Computed values

## L12 AgPt3 (111) surface, film 4.5 angstroms in thickness
r²SCAN+rVV10 results
near-Fermi-level density of states (DOS, window half-width ≈ 0.2 eV): 1.125 states/eV per atom

## ScPd5I2 (I4/mmm)
PBE+D3(BJ) results
near-Fermi-level density of states (DOS, window half-width ≈ 0.2 eV): 0.438 states/eV per atom

## copper germanium selenide (Cu2GeSe3) (Cc), (010) facet, film 17.6 angstroms in thickness
PW91 results
remark: doubtful: it includes the strain energy of another functional's geometry
surface energy σ: 0.44 J m-2

## ordered LiCl0.5I0.5 (11-20) surface (R-3m), film 10.0 angstroms in thickness
DFT-PBE results
surface energy σ: 0.14 J m-2

## In2Sb2Se3Te3 (Cm), 2D sheet, 1-layer slab
PBE+D3(BJ) results
⟨dNN⟩: 2.822 Å
height difference Δz between the highest and lowest atoms: 7.134 Å
a-axis lattice constant: 4.125 Å
lattice parameter b: 7.029 Å

## Sc2CN (P4/mmm)
DFT-PBEsol results
theoretical E_gap: 0.00 eV

## gamma-copper(I) bromide (110) surface, film 8.1 angstroms in thickness
DFT-PBE results
ionization energy: 5.11 eV

## IrCo3 (Cmc21), (110) surface, 8.7 Å film
SevenNet-0 (machine-learned potential) results
surface energy σ: 2.26 J m-2

## HfZr5N6 (Pmmm)
DFT-PBE results
near-Fermi-level density of states (DOS, window half-width ≈ 0.4 eV): 0.309 states/eV per atom

## SiO2 (Pna21)
DFT-PBE results
volume per atom: 15.6 Å^3/atom
experiment: SiO2 (P3221): volume 12.56 Å³/atom (diffraction)

## tantalum pentoxide (Ta2O5) (Pbam)
DFT-r2SCAN results
isotropic shear modulus μ (Hill approximation): 21.15 GPa
polycrystalline Young's modulus (Hill): 47.65 GPa
experiment: Ta2O5 (phase not stated): shear modulus 58 GPa (effective C44 of textured sputtered film, surface acoustic waves), Young's modulus 117 GPa (solid (dense) thin film)

## InGaAlP3 (Cm), (010) surface, 4.0 Å film
PBE0@PBE results
theoretical direct band gap: 3.588 eV

## β-zirconium nitride iodide, 2D sheet, 2-layer-thick film
r²SCAN+rVV10 results
CBM depth below vacuum: 4.44 eV

## α-cristobalite germanium dioxide
DFT-PBE results
theoretical direct band gap: 3.232 eV
experiment: GeO2 (rutile, P42/mnm): band gap 4.6 eV (single crystal, spectroscopic ellipsometry)

## CdO (F-43m), Y substituting for Cd, 6.25% Y
DFT (LDA) results
theoretical HOMO-LUMO gap: 0.000 eV

## ordered In0.75Ga0.25P (Cm)
DFT-PBEsol results
conduction-band effective mass: 0.06 m_e